Calculated properties

Crystal, Space group, Method, Result, experiment
Cu2Fe3F10, C2/m, r²SCAN+U, cell volume per atom 12 Å³/atom, -
cubic Eu1 Po1, No. 225, r²SCAN+rVV10, magnetization M 3.5 μB/atom, -
monoclinic Co1 Fe2 Ru1 Sb8, No. 10, r²SCAN, calculated E_gap 0.0 eV, -
tetragonal Br6 Cs2 Mo1, No. 139, r²SCAN+rVV10, magnetization M 0.0 μB/atom, -
CoNi2Al4, P4/mmm, r²SCAN, magnetization M 0.1 μB/atom, -
monoclinic O4 Ti1 Zr1, No. 12, HSE, ΔHf -3.3 eV/atom, "O4 Ti1 Zr1 (orthorhombic alpha-PbO2 type, disordered, Pbcn): formation enthalpy -2015 kJ/mol (powder, 298 K, oxide-melt solution calorimetry with tabulated oxide enthalpies)"
Tl2Te, Immm, r²SCAN, magnetization M 0.0 μB/atom, -
trigonal In1 Li1 N2 Sr1, No. 156, r²SCAN, density 5.42 g/cc; E_hull (compound itself excluded from the hull) 41 meV per atom; atomization energy per atom 3.59 eV/atom, -
hexagonal Cs1 I1, No. 187, HSE, cell volume per atom 59 Å³/atom, Cs1 I1 (Pm-3m): volume 47.62 Å³/atom (diffraction)
monoclinic C2 Gd1 O6 Rb1, No. 15, r²SCAN+rVV10, cell volume per atom 14 Å³/atom, -
monoclinic Cu2 Ge1 Se3, No. 9, r²SCAN, density 5.61 g/cc; E_hull (compound itself excluded from the hull) 12 meV per atom; atomization energy per atom 3.50 eV/atom, Cu2 Ge1 Se3 (tetragonal): density 5.57 g/cm³ (directly measured)
trigonal Cs1 Lu1 O2, No. 164, HSE, "calculated smallest direct band-gap energy Eg,dir 4.43 eV", -